Computed values

Q: What does MACE-MPA-0 (machine-learned potential) give for RhAgP₂O₈ (#12) ((001)-plane biaxial strain: +3%)?
A: The cell volume per atom is 13 Å³/atom.

Q: What does MACE-MPA-0 (machine-learned potential) give for EuSrTi₂O₆ (#121) ((001)-plane biaxial strain: -1.5%)?
A: The cell volume per atom is 12 Å³/atom.

Q: What does HSE06 give for Ba₃Be₃As₂PH₃ (#146) ((101̄0)-plane biaxial strain: +0.8%)?
A: The cell volume per atom is 18 Å³/atom.

As measured, CsPrCdSe3 (Cmcm) has a volume of 32.43 Å³/atom (153 K, diffraction).
Task: estimate the PBEsol result for CsPrCdSe₃ (#63).
Answer: cell volume per atom 32 Å³/atom

Task: estimate the mBEEF result for In4AlP4Sb (R3m) (+1% uniaxial strain along [0001]).
Answer: cell volume per atom 26 Å³/atom

Q: What does r2SCAN give for Ti₅Ag₃Ga₂ (#156)?
A: The cell volume per atom is 17 Å³/atom.

Task: estimate the MACE-MPA-0 (machine-learned potential) result for Pd₂Co₃Ni₂ (#160) ((112̄0)-plane biaxial strain: -1%).
Answer: cell volume per atom 12 Å³/atom

Q: What does PBEsol give for CaAgCl6 (R-3m)?
A: The cell volume per atom is 27 Å³/atom.

Task: estimate the GFN1-xTB (tight binding) result for In₆GaN₇ (#146).
Answer: cell volume per atom 17 Å³/atom

Q: What does PET-OMAD-S (machine-learned potential) give for ordered W₀.₅Mo₀.₅O₃ (#129)?
A: The cell volume per atom is 14 Å³/atom.

Task: estimate the BEEF-vdW result for LiHf₂N₃ (#164).
Answer: cell volume per atom 12 Å³/atom

Task: estimate the r2SCAN result for Ga5N2As2Sb (R3m).
Answer: cell volume per atom 19 Å³/atom

Task: estimate the MACE-MPA-0 (machine-learned potential) result for Co₂Ir₄GaAl (#123).
Answer: cell volume per atom 13 Å³/atom

Q: What does PBEsol give for KOsAlH₆ (#149)?
A: The cell volume per atom is 11 Å³/atom.

As measured, C4Cl6Ge2O4Ru (P21/c) at ambient pressure has a volume of 22.58 Å³/atom (diffraction).
Task: estimate the r2SCAN+D3(BJ) result for C₄Cl₆Ge₂O₄Ru (#14) (at a pressure of 1 GPa).
Answer: cell volume per atom 20 Å³/atom

Q: What does PET-OMat-S (machine-learned potential) give for FePt₅ (#12) ((100)-plane biaxial strain: +2%)?
A: The cell volume per atom is 15 Å³/atom.